Compound	Space group	System	Method	Theoretical minimum direct energy gap [eV]	experiment
BaTiO3	C2/m, no. 12	-	HSE	5.492	BaTiO3 (P4mm): smallest direct gap 3.05 eV (298 K, optical absorption)
Hg2ZnS3(100) surface	Cmc21, no. 36	slab thickness = 18.1 Å	r²SCAN	1.120	-
CaZnOS(11-20) surface	P63mc, no. 186	slab thickness = 9.3 Å	r²SCAN	3.325	bulk CaZnOS (P63mc): band gap 3.7 eV (experimental value quoted from Sambrook et al. 2007)
Mg2ZrO4	C2/m, no. 12	-	optB86b-vdW	3.959	-
ordered Hg0.25Zn0.75Te	Cm, no. 8	-	GGA-PBEsol	0.556	-
LiLuSTe(11-20) surface	P3m1, no. 156	slab thickness = 6.1 Å	DFT-LDA	1.689	-
ScBr2I	C2/m	-	r2SCAN+D3(BJ)	2.950	-
Cs2PoI6	Fm-3m	(111) surface, 6.8 Å film	HSEsol	2.797	-
CdGeBr4	C2/m	sheet, 1 layer	rev-vdW-DF2	3.107	-
Sr2SbBr(100) surface	I41/amd, no. 141	slab thickness = 9.7 Å	GGA-PBEsol	1.063	-
ordered CsYS1.5Te0.5(11-20) surface	P3m1, no. 156	slab thickness = 4.1 Å	r²SCAN	2.797	-
Cs2MgCl4	I4/mmm	(100) surface, 7.6 Å film	N12-SX	5.298	-
TlTaSe3(001) surface	Pnma, no. 62	slab thickness = 22.1 Å	HISS	1.183	-
TlCuTiTe3(010) surface	P21/m, no. 11	slab thickness = 3.9 Å	GGA-PBEsol	0.861	-
Bi2O2Se(100) surface	C2/c, no. 15	slab thickness = 4.1 Å	HISS+SOC	2.724	-
Cs2SnBr4I2(101) surface	I4/mmm, no. 139	slab thickness = 12.8 Å	HSE12	2.500	Cs2SnBr4I2 (alloy, Fm-3m): optical gap 1.63 eV (film, UV-vis-NIR absorption edge)